Simulation summary

EAM (force field) run on Co-Ni-Cu-Al compound CoNiCuAl (P4mm) (remark: doubtful: it relaxed to a cell whose proportions differ from the given one's by over 8%) finished: C44 = 77.62 GPa, Poisson's ratio (Voigt–Reuss–Hill average) = 0.344
PET-OMAD-S (machine-learned potential) run on Ge5STe4 (I4/mmm) finished: C44 = 5.66 GPa
PET-OMat-S (machine-learned potential) run on HgSTeZn (R3m) finished: C44 = 16.01 GPa
GFN1-xTB (tight binding) run on AlAsGa2P2 (P3m1) finished: C44 = 29.76 GPa, Poisson's ratio (Voigt–Reuss–Hill average) = 0.282, empirically predicted hardness HV = 4.939 GPa, longitudinal wave speed cL in a polycrystal = 5.360 km s⁻¹, vt (polycrystal) = 2.955 km s⁻¹, Debye characteristic temperature from elastic data = 347.8 K
PET-OMAD-S (machine-learned potential) run on AlHSiSr (P3m1) finished: C44 = 43.54 GPa, Poisson's ratio (Voigt–Reuss–Hill average) = 0.192, longitudinal wave speed cL in a polycrystal = 5.715 km s⁻¹, vt (polycrystal) = 3.529 km s⁻¹, Debye characteristic temperature from elastic data = 439.2 K
DFT (r2SCAN) run on rock salt NZr finished: C44 = 127.6 GPa, Poisson's ratio (Voigt–Reuss–Hill average) = 0.248, longitudinal wave speed cL in a polycrystal = 8.114 km s⁻¹, vt (polycrystal) = 4.696 km s⁻¹, Debye characteristic temperature from elastic data = 676.6 K; vs measured: C44 138 GPa (295 K, neutron scattering), Poisson's ratio 0.22 (sound velocity), Debye temperature 515 K (B1, calorimetric, computed per mole of metal atoms, not per mole of all atoms, low-temperature specific heat)
MEAM (force field) run on MnFeNi (P3m1) finished: C44 = 43.63 GPa, Poisson's ratio (Voigt–Reuss–Hill average) = 0.349, longitudinal wave speed cL in a polycrystal = 5.460 km s⁻¹, vt (polycrystal) = 2.631 km s⁻¹, Debye characteristic temperature from elastic data = 387.4 K
vdW-DF run on LaAgNi (P-6m2) finished: C44 = 21.53 GPa
PET-OMat-S+D3(BJ) (machine-learned potential) run on titanium nickel aluminum phosphide Ti2Ni2AlP (R3m) finished: C44 = 87.58 GPa
MACE-MPA-0 (machine-learned potential) run on Ca2ZrTiO6 (P4/mmm) finished: C44 = 68.03 GPa
MACE-MPA-0 (machine-learned potential) run on indium scandium oxide InSc3O6 (R-3) finished: C44 = 77.29 GPa, Poisson's ratio (Voigt–Reuss–Hill average) = 0.300, longitudinal wave speed cL in a polycrystal = 7.543 km s⁻¹, vt (polycrystal) = 4.031 km s⁻¹, Debye characteristic temperature from elastic data = 580.5 K
PET-OMAD-S (machine-learned potential) run on In4BAsSb4 (R3m) finished: C44 = 19.46 GPa, Poisson's ratio (Voigt–Reuss–Hill average) = 0.313, empirically predicted hardness HV = 3.143 GPa, longitudinal wave speed cL in a polycrystal = 3.649 km s⁻¹, vt (polycrystal) = 1.903 km s⁻¹, Debye characteristic temperature from elastic data = 204.4 K
SevenNet-l3i5 (machine-learned potential) run on CeBa2NbO6 (P4/mmm) finished: C44 = 46.82 GPa, Poisson's ratio (Voigt–Reuss–Hill average) = 0.294, longitudinal wave speed cL in a polycrystal = 5.719 km s⁻¹, vt (polycrystal) = 3.088 km s⁻¹, Debye characteristic temperature from elastic data = 405.1 K
DFT-PBEsol run on NbP (I41md) finished: C44 = 104.9 GPa, Poisson's ratio (Voigt–Reuss–Hill average) = 0.269, longitudinal wave speed cL in a polycrystal = 7.292 km s⁻¹, vt (polycrystal) = 4.101 km s⁻¹, Debye characteristic temperature from elastic data = 544.4 K; vs measured: C44 109 GPa (tetragonal non-centrosymmetric, single crystal, 77 K, ultrasound pulse-echo)
SevenNet-l3i5+D3(BJ) (machine-learned potential) run on C2HfSi (P6_3mc) finished: C44 = 27.41 GPa, Poisson's ratio (Voigt–Reuss–Hill average) = 0.358
PET-MAD-S 1.6 (machine-learned potential) run on indium gallium aluminum antimonide InGaAl2Sb4 (P3m1) finished: C44 = 20.41 GPa, Poisson's ratio (Voigt–Reuss–Hill average) = 0.274, empirically predicted hardness HV = 3.901 GPa, longitudinal wave speed cL in a polycrystal = 4.109 km s⁻¹, vt (polycrystal) = 2.294 km s⁻¹, Debye characteristic temperature from elastic data = 242.9 K
DFT-PBEsol run on Mg3Ag2Se4 (P-43m) finished: C44 = 13.59 GPa, Poisson's ratio (Voigt–Reuss–Hill average) = 0.388, longitudinal wave speed cL in a polycrystal = 3.853 km s⁻¹, vt (polycrystal) = 1.648 km s⁻¹, Debye characteristic temperature from elastic data = 190.1 K
Stillinger-Weber (force field) run on Hg5Se2Te3 (I-4m2) finished: C44 = 19.25 GPa, Poisson's ratio (Voigt–Reuss–Hill average) = 0.345, longitudinal wave speed cL in a polycrystal = 2.858 km s⁻¹, vt (polycrystal) = 1.389 km s⁻¹, Debye characteristic temperature from elastic data = 147.3 K
DFT-PBE run on gallium aluminum arsenide Ga2AlAs3 (P3m1), at the lattice parameters of In2AlAs3 (remark: doubtful) finished: C44 = 27.96 GPa, Poisson's ratio (Voigt–Reuss–Hill average) = 0.116, longitudinal wave speed cL in a polycrystal = 4.212 km s⁻¹, vt (polycrystal) = 2.777 km s⁻¹, Debye characteristic temperature from elastic data = 300.0 K
DFT (LDA) run on Sn (Pm-3m) finished: C44 = 6.75 GPa, Poisson's ratio (Voigt–Reuss–Hill average) = 0.360; vs measured: Sn (tetragonal, I41/amd): Poisson's ratio 0.33 (298 K)
MACE-MPA-0 (machine-learned potential) run on MgO3Si (R32) finished: C44 = 117.6 GPa, Poisson's ratio (Voigt–Reuss–Hill average) = 0.260, longitudinal wave speed cL in a polycrystal = 9.837 km s⁻¹, vt (polycrystal) = 5.600 km s⁻¹, Debye characteristic temperature from elastic data = 893.4 K; vs measured: MgO3Si (bridgmanite, Pnma): transverse speed of sound 6.69 km/s; MgO3Si (enstatite, Pbca): Debye temperature 731 K (from elastic constants, from room-temperature mean sound velocity); MgO3Si (orthorhombic): Poisson's ratio 0.216 (single crystal, 298 K, Hill average from single-crystal elastic constants, Brillouin scattering); MgO3Si (perovskite, Pnma): longitudinal speed of sound 10.86 km/s (298 K, ultrasonic)
MACE-MPA-0 (machine-learned potential) run on potassium sodium silver oxide KNa2AgO2 (I4mm) finished: C44 = 1.06 GPa, Poisson's ratio (Voigt–Reuss–Hill average) = 0.401
SevenNet-0 (machine-learned potential) run on rhenium molybdenum oxide ReMoO6 (P4mm) finished: C44 = 51.70 GPa, Poisson's ratio (Voigt–Reuss–Hill average) = 0.283, longitudinal wave speed cL in a polycrystal = 6.758 km s⁻¹, vt (polycrystal) = 3.718 km s⁻¹, Debye characteristic temperature from elastic data = 509.7 K
PET-OMAD-S (machine-learned potential) run on GePb2C2 (R3m) finished: C44 = 5.15 GPa, Poisson's ratio (Voigt–Reuss–Hill average) = 0.347